First-principles data

According to DFT-HSE06, Rb2In2(Te4O10)(TeO3)2 [P-1] (on the r2SCAN structure) has a computed band gap of 4.29 eV.

According to OFR2, bismuth copper sulfide (BiCu<sub>3</sub>S<sub>3</sub>) [P2<sub>1</sub>2<sub>1</sub>2<sub>1</sub>] has a computed band gap of 0.76 eV. Measurements on it find an optical gap of 1.45 eV (approximate value).

At the LAK level, goslarite (ZnSO<sub>4</sub>·7H<sub>2</sub>O) shows a formation energy of -1.21 eV/atom. In experiments on it, the formation enthalpy is -735.79 kcal/mol for ZnSO4(H2O)7 (298 K).

According to DFT (LDA), dysprosium copper germanide (DyCuGe) [P6<sub>3</sub>mc] has a formation energy of -0.75 eV/atom.

According to vdW-DF-cx, bis-boronic acid [P2<sub>1</sub>/c] has a volume of 8.9 Å³/atom. Experiment gives H4B2O4 (P21/c) a volume of 8.98 Å³/atom (273 K, diffraction).

At the DFT-HSE06 level, Bi2Hg3S2Cl8 [C2/m] shows a computed band gap of 3.92 eV. Experimentally, it has a band gap of 3.26 eV (optical measurement).

According to DFT-PBEsol, rhombohedral sulfur [R-3] has a lattice constant a of 10.417 Å and a lattice constant c of 4.386 Å. Experimentally, S (R-3) has a = 10.818, c = 4.28 Å.

At the optB86b-vdW level, orthorhombic calcium silicon nitride shows a computed band gap of 3.56 eV. In the lab, it shows an optical gap of 4.16 eV (orthorhombic, powder, diffuse reflection spectrum).

According to rVV10, tetragonal γ-lithium aluminum oxide has a formation energy of -2.92 eV/atom. Experiment gives LiAlO2 (P41212) a formation enthalpy of -3.0799 eV/atom (γ, 298.15 K, solution calorimetry).

At the r²SCAN+rVV10 level, cubic ETO shows a bulk modulus of 201 GPa. When EuTiO3 (Pm-3m) is measured, the bulk modulus is 180.9 GPa (cubic perovskite, powder, 300 K, high-pressure x-ray diffraction).

According to DFT-PBE, chalcostibite CuSbS2 [Pnma] has a volume of 21.4 Å³/atom. When CuSbS2 (Pnma) is measured, the volume is 20.69 Å³/atom (diffraction).

According to r²SCAN with independent particles and HSE06's gap, where absorption reaches 1 per μm, Ag5IO6 [R-3c] (on the r2SCAN structure) (remark: by direct transitions alone, 0.36 eV above the indirect gap) has a computed optical gap of 1.47 eV. Experimentally, Ag5IO6 (R-3c) has a band gap of 1.4 eV (optical).

According to r²SCAN+D4, bertrandite Be<sub>4</sub>Si<sub>2</sub>O<sub>9</sub>H<sub>2</sub> has a bulk modulus of 75 GPa. When it is measured, the bulk modulus is 72 GPa (bertrandite, high-pressure X-ray diffraction).

According to DFT-PBE, zincochromite (zinc chromite) has a computed band gap of 1.63 eV.

According to DFT-PBEsol, CeS [Fm-3m] has a formation energy of -2.08 eV/atom. In the lab, it shows a formation enthalpy of -459.4 kJ/mol (298 K).

According to revPBE+D3, orpiment (arsenic(III) sulfide) [P2<sub>1</sub>/c] has a formation energy of -0.15 eV/atom. Experimentally, it has a formation enthalpy of -85.8 kJ/mol, or -0.178 eV/atom (α, orpiment, 298.15 K).